Computed values

compound & space group & case & experimental value & theory & remark & result \\
\hline
MgCdZn2S4 & P3m1 & - & - & HSE06@PBE & - & theoretical direct band gap 2.731 eV \\
zinc-blende CdTe & F-43m & +3.6% uniaxial strain along [001], other dimensions held & - & AM05 & - & lowest zone-center optical phonon frequency (negative if imaginary) 128.3 cm^-1 \\
Cu2CoSnTe4 & C2 & - & - & PBEsol & - & cell volume per atom 27.0 Å³ per atom \\
GeSi$_{2}$ & No. 164 & +2.4% [1-100] uniaxial strain & - & PET-MAD-S 1.6 (machine-learned potential) & without LO-TO splitting & top zone-centre optical mode 488 cm^-1 \\
Zr2TiSe6 & P-3m1 & - & - & MACE-MPA-0 (machine-learned potential) & - & cell volume per atom 21.5 Å³ per atom \\
Mg$_{6}$O$_{5}$S & No. 10 & uniaxial [010] strain of -2.25%, laterally clamped & - & HSE06@PBE & - & theoretical direct band gap 3.046 eV \\
CoPtSi$_{2}$ & No. 6 & under 3 GPa pressure & - & PBEsol & - & d$_{max}$ from Pt to its first coordination shell 2.925 Å; dilatation ΔV/V -1.384 % \\
CuGaPCl & No. 24 & (100) plane strained biaxially by -1% & - & PBEsol & - & a-axis lattice constant 5.579 Å; unit-cell edge length b 5.568 Å; c 10.26 Å; density 4.163 g/cc; mean NN distance 2.284 Å; shortest Cu–neighbor distance in the first coordination shell 2.198 Å \\
WReSSe3 & - & sheet, +1.5% biaxial strain in its plane & - & r2SCAN & - & electronic DOS in a window of about ±0.2 eV centered on the Fermi energy 0.444 states/eV per atom \\
TiOsP & No. 189 & (10-10) plane strained biaxially by -1% & - & PET-OMat-S (machine-learned potential) & - & cell volume per atom 13.9 Å³ per atom \\
WC-type tantalum nitride & - & - & - & r2SCAN+rVV10 & - & total DOS at the Fermi energy 0.027 states/eV per atom; energy relative to the P-62m phase 12.73 meV per atom \\
fluorite-type cobalt disilicide & No. 225 & (001) plane strained biaxially by +0.75% & - & GFN1-xTB (tight binding) & - & E$_{strain}$ 0.787 meV per atom; half-trace of the in-plane stress tensor (compression negative) 1.170 GPa \\
titanium carbide & No. 186 & - & TiC (fcc, Fm-3m): density 4.93 g/cm³ & r2SCAN & - & density 4.179 g/cc; mean NN distance 2.044 Å; a-axis lattice constant 3.557 Å; c 8.687 Å; avg. NN distance at the Ti site (4 neighbors) 2.074 Å \\
Sn2GeSi & Pmm2 & - & - & PBEsol & - & electronic DOS in a window of about ±0.2 eV centered on the Fermi energy 0.056 states/eV per atom \\
TaFe$_{2}$ & No. 194 & - & - & r2SCAN & - & electronic DOS in a window of about ±0.4 eV centered on the Fermi energy 0.902 states/eV per atom; spin polarization near E$_{F}$ 18.30 %; largest single-site spin moment (m$_{max}$) 2.384 μ_B \\
cassiterite (tin dioxide) & - & +1.5% [001] uniaxial strain & unstrained SnO2 (rutile (cassiterite), P42/mnm): highest zone-centre phonon 773 cm⁻¹ (Raman) & SevenNet-0 (machine-learned potential) & without LO-TO splitting & top zone-centre optical mode 696 cm^-1 \\
SiGe & No. 25 & (001) plane strained biaxially by +2.4% & - & GFN1-xTB (tight binding) & - & E$_{strain}$ 9.010 meV per atom; half-trace of the in-plane stress tensor (compression negative) 2.516 GPa \\
zirconia & No. 137 & (110) plane strained biaxially by -1.5% & ZrO2 (tetragonal, P42/nmc): smallest direct gap 5.87 eV (film, nanostructure, 5 nm layers in Al2O3 nanolaminate, Al2O3 absorption subtracted, optical transmission and reflection) & MS2 & - & theoretical direct band gap 4.436 eV \\
CaPd$_{2}$Si$_{2}$ & No. 139 & - & - & PBE & - & bulk resistivity × MFP, c direction 11.74 10⁻¹⁶ Ω m² \\
MoAg & No. 65 & - & - & PBEsol & - & electronic DOS in a window of about ±0.2 eV centered on the Fermi energy 0.691 states/eV per atom; average v$_{F}$ 5.630 10⁵ m/s \\
NiZn$_{4}$ & No. 139 & - & - & PET-OMat-S (machine-learned potential) & - & formation energy 0.07 eV/atom \\
WSeTe & P-6m2 & +0.75% biaxial strain in the (0001) plane & - & PBE+D3(BJ) & - & theoretical bandgap 0.63 eV \\
monoclinic sodium carbonate & - & - & volume 11.39 Å³/atom (110 K, diffraction) & PBE+D3 & - & cell volume per atom 11.6 Å³ per atom \\
RbBSe3 & P21/c & - & - & PBE & - & hole conductivity effective mass (directional harmonic mean) 1.284 m₀ \\